trigonal CuAl₅ in P3̄m1, Va_{Cu} (q = 0), 48-atom cell, Al-rich by PET-OMAD-S (machine-learned potential) → defect formation enthalpy ΔHf 0.65 eV
tetragonal TiWRh₂(110) slab in P4/mmm, 7.9 Å film by DFT (r2SCAN) → calculated band gap 0.00 eV
rhombohedral ordered YAl₀.₅Ga₀.₅O₃ in R3̄ by HSE06@PBE → calculated band gap 6.40 eV
hexagonal TaC in P6₃mc, Va_{C} (q = 0) (site 3 of 3), 36-atom cell, Ta-rich by DFT (PBE) → defect formation enthalpy ΔHf 1.33 eV
LiCuClBr in P3m1, (11-20) surface, 7.8 Å film by DFT (r2SCAN) → calculated band gap 2.78 eV
gray As by r2SCAN+D3(BJ) → polycrystalline shear modulus in the Voigt-Reuss-Hill approximation 32.31 GPa, Hill-averaged Young's modulus 78.04 GPa, elastic stiffness c11 145.7 GPa, elastic stiffness c12 45.94 GPa, elastic stiffness c13 29.46 GPa, elastic stiffness c33 29.94 GPa [measured: Young's modulus 75.8 GPa, C11 123.6 GPa (295 K, quoted from Pace et al.), C12 30.3 GPa (trigonal, single crystal, 298 K), C13 62.3 GPa (295 K, quoted from Pace et al.), C33 58.7 GPa (trigonal, single crystal, 298 K)]
orthorhombic ordered Mg₀.₇₅Zn₀.₂₅F₂ in Cmmm by HSE06@PBE → calculated width of the largest electronic gap close to EF 8.147 eV, calculated E_LUMO − E_HOMO 8.147 eV
monoclinic ZrSn₃S₈ in P2/m by r2SCAN+D3(BJ) → cell length a 8.629 Å, length of lattice vector b 3.657 Å, unit-cell parameter c 8.775 Å, density 4.231 g/cm3, mean nearest-neighbour distance 2.560 Å, conventional unit-cell parameter β 94.08 deg
trigonal BAl₃P₂As₂ in P3m1, Va_{As} (q = 0) (next to 1 Al and 3 B), 32-atom cell by DFT-LDA → total magnetic moment per cell 0.937 μB, maximum site-projected spin moment 0.166 μB
rhombohedral B₂NP in R3m, P_{B} (q = 0) (next to 3 N and 1 P), 28-atom cell by DFT (PBE) → mean radial displacement of the defect's first coordination shell (positive outward) 0.275 Å, maximum host-atom displacement Δr_max 0.387 Å
rhombohedral TiNbC₂ in R3̄m, B_{C}, 12.5% B by PW91 → electronic density of states near the Fermi level (within about 0.4 eV) 0.310 states/eV per atom
trigonal Ge in P3̄m1 by DFT (r2SCAN) → calculated E_LUMO − E_HOMO 0.056 eV
monoclinic Tl₃AsSe₂S(010) slab in Cm, 14.4 Å film by DFT (PBEsol) → surface energy 0.26 J m⁻²
orthorhombic ordered W₀.₅Mo₀.₅(100) slab in Cmmm, 11.1 Å film by DFT (PBEsol) → electronic density of states near the Fermi level (within about 0.2 eV) 0.898 states/eV per atom
Mo2V2Se3Te5 in Pm, sheet, 2 layers by DFT-LDA (remark: doubtful) → work function 4.93 eV
rhombohedral MgSnAs₂ in R3m by RPBE → volume 30.2 Å3/atom